Computed values

compound, symmetry, case, functional, remark, result, experimental value
NbMoN, P4/nmm, -, HISS, -, average volume per atom 12.1 Å^3/atom, -
WMoSi3C5, R3m, -, PBEsol+DMFT, -, largest screened d-shell local moment in the paramagnetic phase 0.152 Bohr magnetons; max. instantaneous d moment 1.741 Bohr magnetons; mass enhancement m*/m 1.057, -
L12 Ni3Ge, Pm-3m, -, PET-OMat-S (machine-learned potential), -, frequency of the lowest Γ-point optical mode (negative values denote imaginary frequencies) 165.3 1/cm, -
YLuZrP3, Cmcm, -, PET-OMat-S (machine-learned potential), -, average volume per atom 20.6 Å^3/atom, -
B2 MgY, Pm-3m, -, LDA, -, theoretical energy gap 0.00 eV, -
Cd₃HgZn₂Te₆, Cm, +3% biaxial strain in the (100) plane, Stillinger-Weber (force field), -, strain energy Es 10.98 meV/atom; mean in-plane stress (negative in compression) 1.803 GPa, -
RbZn₄P₃, R-3m, -, PET-OMat-S+D3(BJ) (machine-learned potential), -, average volume per atom 20.1 Å^3/atom, "RbZn4P3 (P4/mmm): volume 20.74 Å³/atom (200 K, diffraction)"
Hf₃NbC₂N₂, P-6m2, -, SG4, -, theoretical energy gap 0.00 eV, -
BaSc₂S₂Se₂, Cccm, -, MACE-MPA-0 (machine-learned potential), -, frequency of the lowest Γ-point optical mode (negative values denote imaginary frequencies) 26.11 1/cm, -
LuSbS, I4/mmm, -, mBEEF, -, "near-Fermi-level density of states (DOS, window half-width ≈ 0.2 eV) 0.050 states/eV per atom", -
KNbTe₂, P-6m2, -, r²SCAN, without LO-TO splitting, ω_max(Γ) 254 1/cm, -
InB₃N₃As, R3m, -, optB88-vdW, -, average volume per atom 10.6 Å^3/atom, -